DFT results

magnesiochromite (magnesium chromite)
functional: PET-OMATPES (a learned potential that was trained on r2SCAN), at its own relaxed structure and not DFT's
energy of formation: -2.67 eV per atom
experimental value: formation enthalpy = -1783.6 kJ/mol (picrochromite, 298.15 K)

alpha-Ta2C in P-3m1
functional: vdW-DF3-opt2
volume: 13.8 Å³ per atom
experimental value: volume = 13.77 Å³/atom (293 K, diffraction)

europium (Eu) in #229
functional: B3LYP
bulk modulus: 12 GPa
experimental value: Eu (bcc, Im-3m): bulk modulus = 8.3 GPa (300 K)

TmPt3 in #221
functional: LDA
remark: 4f moments left out
net moment: 0.00 μB per atom

cubic perovskite potassium trifluorocobaltate(II)
functional: vdW-DF2
remark: the highest polar mode's
TO phonon at Γ: 393 cm⁻¹

GdB6 in Pm-3m
functional: BEEF-vdW
elastic constant C33: 459 GPa
elastic constant C44: 53.4 GPa
elastic constant C66: 53.4 GPa
experimental value: C44 = 42 GPa (single crystal, 200 K, ultrasonic)

AuCu3-type YPd3
functional: r2SCAN
energy of formation: -0.88 eV per atom
experimental value: formation enthalpy = -316 kJ/mol (direct synthesis calorimetry)

B1 sodium fluoride
functional: PBE0
static permittivity: 5.2
experimental value: static permittivity = 5.05 (tabulated)

auric chloride (AuCl3) in #14
functional: r2SCAN+rVV10
volume: 25.6 Å³ per atom
experimental value: volume = 26.81 Å³/atom (diffraction)

Co2MnSn in #225
functional: optB88-vdW
spin moment of Co: 0.98 μB
spin moment of Mn: 3.15 μB
experimental value: ordered moment = 0.75 μB (L2_1, for Co), ordered moment = 4 μB (L2_1, for Mn)

AlTi4N3 in P63/mmc
functional: MS2
volume: 11.2 Å³ per atom
experimental value: volume = 11.33 Å³/atom (diffraction)

B2 rhodium aluminide in #221
functional: rVV10
lattice constant a: 3.018 Å
experimental value: a = 2.98 Å (CsCl type)

α-vanadium hemicarbide
functional: LDA
lattice constant a: 4.468 Å
lattice constant b: 5.633 Å
lattice constant c: 4.944 Å
experimental value: a = 4.57, b = 5.742, c = 5.026 Å (diffraction, on the paper's own axes)

orthorhombic tritantalum pentanitride
functional: BLYP
highest phonon at Γ with LO-TO splitting: 897 cm⁻¹

matlockite-type lead bromide fluoride
functional: MS2
elastic constant C33: 30.6 GPa
elastic constant C44: 19.3 GPa
elastic constant C66: 29.8 GPa

bismuth orthosilicate (Bi4Si3O12) in #220
functional: r2SCAN0
calculated least direct gap: 6.58 eV
experimental value: optical gap = 4.35 eV (single crystal, transmission cut-off wavelength)